First-principles data

Formula & Symmetry & Method & Result & measured \\
\hline
2H-molybdenum ditelluride & P6$_3$/mmc & HSE & theoretical smallest direct band-gap energy E$_g$,dir 1.40 eV; theoretical electronic band gap E$_g$ with SOC included 1.14 eV; theoretical E$_g$^dir (with SOC) 1.26 eV & smallest direct gap 1.06 eV (roughly, as the A exciton's energy, at an unstated temperature, by spectroscopic ellipsometry, on exfoliated multilayer flakes), band gap 1.0 eV (2H) \\
potassium metaphosphate (KPO$_3$) & P2$_1$/c & HSE & theoretical smallest direct band-gap energy E$_g$,dir 7.04 eV; theoretical electronic band gap E$_g$ with SOC included 7.04 eV & - \\
C21H15ClO2S & P-1 & HSE & theoretical smallest direct band-gap energy E$_g$,dir 3.24 eV; theoretical electronic band gap E$_g$ with SOC included 3.24 eV & - \\
UTiF6 & Immm & HSE & theoretical smallest direct band-gap energy E$_g$,dir 1.65 eV & - \\